DFT results

ZnWO4 (space group P2/c) by revPBE+D3 → static dielectric constant ε0 19.1 [measured: static permittivity = 15 (microwave permittivity)]
cotunnite-type CaH2 (space group Pnma) by r2SCAN0 → unit cell dimension a 5.889 Å, cell parameter along the b axis 3.555 Å, cell parameter along the c axis 6.759 Å [measured: a = 5.995, b = 3.598, c = 6.806 Å (293 K, diffraction, on the paper's own axes)]
B19 TiPd (space group Pmma) by vdW-DF2 → unit cell dimension a 4.705 Å, cell parameter along the b axis 2.868 Å, cell parameter along the c axis 4.997 Å [measured: a = 4.56 Å (powder, X-ray diffraction, on the paper's own axes)]
D022 NbAl3 (space group I4/mmm) by revPBE+D3 → unit cell dimension a 3.784 Å, cell parameter along the c axis 8.456 Å [measured: a = 3.844, c = 8.605 Å (D022)]